{"compound": "MnNi3Ga2", "space_group": "P-3m1", "system": "collinear up-up-down state", "method": "r²SCAN", "net magnetic moment [μB per atom]": 0.2}
{"compound": "rock salt mercuric telluride", "system": "under 3 GPa", "method": "r²SCAN", "volume [Å³ per atom]": 27, "expt.": "HgTe (F-43m) at ambient pressure: volume = 33.85 Å³/atom (diffraction)"}
{"compound": "ZnAs2Te", "space_group": "R3m", "system": "+1% equibiaxial strain in (0001), other strain components zero", "method": "r²SCAN+D3(BJ)", "calculated band gap [eV]": 0.5}
{"compound": "SnSiFe6Ge4", "space_group": "P6/mmm", "method": "MACE-MPA-0 (machine-learned potential)", "remark": "without LO-TO splitting", "highest zone-center phonon frequency [cm⁻¹]": 339}
{"compound": "NiGaSe2", "space_group": "Fdd2", "method": "r²SCAN", "calculated band gap [eV]": 0.0}
{"compound": "TaMo2", "space_group": "Fd-3m", "method": "rMS-RPBEl", "volume [Å³ per atom]": 17}
{"compound": "Al4P3As", "space_group": "R3m", "method": "DFT-LDA", "calculated band gap [eV]": 1.2}
{"compound": "CaPbSn2O6", "space_group": "Pmm2", "method": "mBJ", "calculated band gap [eV]": 2.8}
{"compound": "Pb2ZnSSe2", "space_group": "I4mm", "method": "HSE", "calculated smallest direct gap [eV]": 1.257}
{"compound": "IrCu4Ag", "space_group": "P3m1", "system": "ε = +3% along [11-20], all other strain components zero", "method": "r²SCAN", "energy relative to the unstrained cell [meV/atom]": 8.654, "uniaxial stress, positive in tension [GPa]": 6.837}
{"compound": "cubic SnTiO3", "space_group": "Pm-3m", "system": "started as Pm-3m", "method": "GGA-PBEsol", "density [g/cm³]": 5.998, "mean distance to the nearest neighbour [Å]": 2.113, "lattice constant a [Å]": 3.902, "shortest distance from Sn to another atom [Å]": 2.759}
{"compound": "Os4FeGa5", "space_group": "P4/mmm", "system": "biaxially strained by -1.6% in the (110) plane", "method": "GGA-PBEsol", "strain normal to the (110) plane [%]": 1.277}